{"formula": "LuSbO3", "sg": "R3m", "xc": "PBEsol", "G_Hill [GPa]": 27.43, "VRH Young's modulus [GPa]": 73.44, "maximum zone-centre vibrational frequency of the computational cell [cm^-1]": 704.5, "ν (Hill average)": 0.339, "longitudinal acoustic velocity (polycrystalline average) [km/s]": 4.032, "transverse sound velocity vt of the polycrystalline aggregate [km/s]": 1.991}
{"formula": "Ni6PtW", "sg": "No. 123", "xc": "EAM (force field)", "G_Hill [GPa]": 55.56, "VRH Young's modulus [GPa]": 153.3, "C11 [GPa]": 224.5, "C12 [GPa]": 204.2, "C13 [GPa]": 201.8, "C33 [GPa]": 254.0}
{"formula": "SSc3Se2", "sg": "No. 71", "xc": "MACE-MPA-0 (machine-learned potential)", "G_Hill [GPa]": 43.67, "VRH Young's modulus [GPa]": 110.2, "ν (Hill average)": 0.262, "longitudinal acoustic velocity (polycrystalline average) [km/s]": 5.436, "transverse sound velocity vt of the polycrystalline aggregate [km/s]": 3.087, "θD from elastic constants [K]": 378.8}
{"formula": "As2CsNa5", "sg": "No. 71", "xc": "BEEF-vdW", "G_Hill [GPa]": 6.99, "VRH Young's modulus [GPa]": 18.15, "ν (Hill average)": 0.299, "longitudinal acoustic velocity (polycrystalline average) [km/s]": 3.181, "transverse sound velocity vt of the polycrystalline aggregate [km/s]": 1.704, "θD from elastic constants [K]": 174.4}
{"formula": "Cd3Mg5S4Se4", "sg": "No. 156", "xc": "MACE-MPA-0 (machine-learned potential)", "G_Hill [GPa]": 15.97, "VRH Young's modulus [GPa]": 43.16, "C11 [GPa]": 71.66, "C12 [GPa]": 41.31, "C13 [GPa]": 32.37, "C33 [GPa]": 80.99}
{"formula": "CCrFe2Sn", "sg": "No. 123", "xc": "rVV10", "remark": "doubtful", "G_Hill [GPa]": 91.29, "VRH Young's modulus [GPa]": 233.9, "C11 [GPa]": 319.1, "C12 [GPa]": 86.43, "C13 [GPa]": 100.4, "C33 [GPa]": 404.1}
{"formula": "Cu2Ru3Ti2W", "sg": "No. 99", "case": "on the lattice of Ta2Ti2WRu3", "xc": "SevenNet-0 (machine-learned potential)", "G_Hill [GPa]": 27.61, "VRH Young's modulus [GPa]": 77.23, "C11 [GPa]": 152.9, "C12 [GPa]": 108.0, "C13 [GPa]": 117.0, "C33 [GPa]": 152.5}
{"formula": "Al2MnSi", "sg": "No. 194", "xc": "MACE-MPA-0 (machine-learned potential)", "G_Hill [GPa]": 65.67, "VRH Young's modulus [GPa]": 170.4, "C11 [GPa]": 224.9, "C12 [GPa]": 135.7, "C13 [GPa]": 64.51, "C33 [GPa]": 281.9}
{"formula": "Hg2Mg3SeTe4", "sg": "No. 160", "xc": "SevenNet-0 (machine-learned potential)", "G_Hill [GPa]": 11.47, "VRH Young's modulus [GPa]": 31.13, "C11 [GPa]": 53.06, "C12 [GPa]": 28.53, "C13 [GPa]": 25.94, "C33 [GPa]": 60.14}
{"formula": "Ba2KRbSb2", "sg": "No. 187", "xc": "SevenNet-l3i5 (machine-learned potential)", "G_Hill [GPa]": 8.34, "VRH Young's modulus [GPa]": 21.91, "C11 [GPa]": 33.13, "C12 [GPa]": 18.69, "C13 [GPa]": 10.44, "C33 [GPa]": 32.72}
{"formula": "AlGaPSb", "sg": "No. 26", "case": "on the lattice of GaAlAsSb", "xc": "PBEsol", "G_Hill [GPa]": 34.92, "VRH Young's modulus [GPa]": 84.83, "ν (Hill average)": 0.214, "longitudinal acoustic velocity (polycrystalline average) [km/s]": 4.890, "transverse sound velocity vt of the polycrystalline aggregate [km/s]": 2.948, "θD from elastic constants [K]": 328.6}
{"formula": "BiLiSr", "sg": "No. 187", "xc": "PET-MAD-S 1.6 (machine-learned potential)", "G_Hill [GPa]": 19.93, "VRH Young's modulus [GPa]": 48.55, "C11 [GPa]": 65.39, "C12 [GPa]": 13.57, "C13 [GPa]": 10.66, "C33 [GPa]": 58.48}
{"formula": "CaY2ZrO6", "sg": "R3", "xc": "SevenNet-0+D3(BJ) (machine-learned potential)", "G_Hill [GPa]": 54.91, "VRH Young's modulus [GPa]": 144.3, "C11 [GPa]": 234.4, "C12 [GPa]": 124.0, "C13 [GPa]": 84.61, "C33 [GPa]": 151.9}
{"formula": "Co2RuSi4W2", "sg": "No. 156", "xc": "PBEsol", "G_Hill [GPa]": 89.10, "VRH Young's modulus [GPa]": 235.0, "C11 [GPa]": 346.6, "C12 [GPa]": 170.3, "C13 [GPa]": 135.7}
{"formula": "WV3O8", "sg": "P2/m", "xc": "PET-OMat-S (machine-learned potential)", "remark": "doubtful: it relaxed to a cell whose proportions differ from the given one's by over 8%", "G_Hill [GPa]": 99.72, "VRH Young's modulus [GPa]": 255.4, "ν (Hill average)": 0.281, "longitudinal acoustic velocity (polycrystalline average) [km/s]": 7.449, "transverse sound velocity vt of the polycrystalline aggregate [km/s]": 4.112, "θD from elastic constants [K]": 615.2}
{"formula": "barium zirconate", "sg": "No. 148", "case": "on the lattice of SrZrO3", "xc": "r2SCAN", "G_Hill [GPa]": 47.42, "VRH Young's modulus [GPa]": 126.9, "C11 [GPa]": 245.5, "C12 [GPa]": 137.2, "C13 [GPa]": 84.44, "C33 [GPa]": 143.9, "experiment": "unstrained BaZrO3 (Pm-3m): Young's modulus 243 GPa; unstrained BaZrO3 (cubic perovskite, Pm-3m): shear modulus 103 GPa"}